First-principles data

With DFT-r2SCAN, we obtain for Y16TiRh15 in Fm-3m, no. 225 (remark: the magnetic order is undecided) a magnetic moment per atom of 0.1 μB/atom.

With PBE0, we obtain for Be15FeO16 in Cm, no. 8 a formation energy of -2.7 eV per atom.

With DFT-r2SCAN, we obtain for Li2CuSn in Fm-3m, no. 225 a magnetic moment per atom of 0.0 μB/atom.

Calculations on wurtzite-stannite Cu2MgSiS4 with DFT-r2SCAN yield an average volume per atom of 19 Å3/atom. When Cu2MgSiS4 (Pmn21) is measured, the volume is 18.83 Å³/atom (293 K, diffraction).

Calculations on barium yttrium oxide (001) in Pnma, no. 62 with DFT-r2SCAN yield an anion-site hydrogen adsorption energy ΔE_ads of 0.18 eV.

With DFT-r2SCAN, we obtain for the (001) surface of TbMn2Si2 in I4/mmm an energy of hydrogen adsorption with the regularized-restored SCAN (r²SCAN) functional of -0.54 eV, an energy of nitrogen adsorption with the regularized-restored SCAN (r²SCAN) functional of -1.64 eV and a difference in adsorption energies (H minus N) at the r²SCAN level of 1.10 eV.

Calculations on Co2ZnB in C2/m, no. 12 with DFT-PBEsol yield a formation energy of -0.3 eV per atom.

With DFT-r2SCAN, we obtain for CuAu-ordered InGaP2 (001) a surface formation energy of 1.0 J/m^2.

Calculations on Bi16PdGe16Te47 in P1 with r2SCAN+rVV10 yield a rigidity modulus of 12 GPa and a Young's modulus E of 31 GPa.

Calculations on Cu2InAlSeS3 in P1, no. 1 with DFT-HSE06 yield a magnetic moment per atom of 0.0 μB/atom.

Calculations on Ti3Cu4Al2 in P-3m1 with DFT-r2SCAN yield a rigidity modulus of 65 GPa and a Young's modulus E of 168 GPa.

With DFT-r2SCAN, we obtain for LaPd6Si4 in P-6m2, no. 187 a mass density of 8.52 g/cm3, a ΔE vs. competing phases of 19 meV per atom, a crystal binding energy relative to isolated atoms of 5.08 eV per atom and a density of states at the Fermi level of 0.40 per eV per atom.